ahrensite (Fe2SiO4)
functional: r²SCAN+U
formation energy from the elements: -2.19 eV/atom
measured: formation enthalpy = -1472 kJ/mol, or -2.179 eV/atom (298.15 K)

Ca16BiAl23O52 (I-4)
functional: r²SCAN
computed energy band gap: 3.15 eV

Sr2MgTeO6 (C2/m)
functional: HSE06
remark: without LO-TO splitting
maximum zone-center phonon frequency (no LO-TO splitting): 787 1/cm

RbMo3Te3 (P63/m), (12-30) facet
functional: r²SCAN+rVV10
vacuum work function: 3.59 eV

Sc7In8HfSe16 (C2/m)
functional: HSEsol
atomic volume: 24.8 A^3/atom

Ba6La2Fe4O15 (Cc), interstitial Cd
functional: r²SCAN+U
binding energy E_b of one inserted Cd atom: -3.27 eV
volume change on inserting one Cd atom: 24.8 Å^3
Δμ_tot of the cell upon incorporation of a single Cd atom: 0.00 Bohr magnetons

LaCuSn (P63/mmc)
functional: LDA
computed energy band gap: 0.00 eV

Rb2LiSbCl6 (Fm-3m)
functional: r²SCAN+rVV10
D_calc: 3.12 g/cc
ΔE vs. competing phases: 17 meV atom⁻¹
cohesive energy E_c: 3.18 eV/atom

lithium niobate-type FeTiO3
functional: HSE06
computed E_g (direct): 2.42 eV
D_calc: 4.84 g/cc
ΔE vs. competing phases: 23 meV atom⁻¹
measured: density = 4.9 g/cm³ (wangdaodeite (LiNbO3 type))

TlNiS (I41/a)
functional: r²SCAN+rVV10
elastic shear modulus: 19 GPa
elastic modulus: 49 GPa

SeO2 (P42/mbc)
functional: r²SCAN+rVV10
D_calc: 4.24 g/cc
ΔE vs. competing phases: -198 meV atom⁻¹
cohesive energy E_c: 3.55 eV/atom
measured: density = 4.161 g/cm³ (selenolite, tetragonal, 299 K, X-ray diffraction)

Mg4Mn5Te3O18 (P-1), (100) facet
functional: r²SCAN+U
remark: may be polar
surface formation energy: 1.14 J m-2

RuBe8Sn3Si4P16 (I-4)
functional: r²SCAN
D_calc: 3.30 g/cc
ΔE vs. competing phases: 80 meV atom⁻¹
cohesive energy E_c: 4.06 eV/atom

AuBiAs (P213)
functional: r²SCAN
elastic shear modulus: 26 GPa
elastic modulus: 70 GPa

wurtzite ZnTe (P63mc)
functional: HSE06
computed energy band gap: 2.33 eV
measured: ZnTe (P63mc): band gap = 2.3 eV (nanostructure, micro-photoluminescence of single nanowires at room temperature)

TlGaTe2 (I4/mcm)
functional: r²SCAN+rVV10
bulk modulus: 29 GPa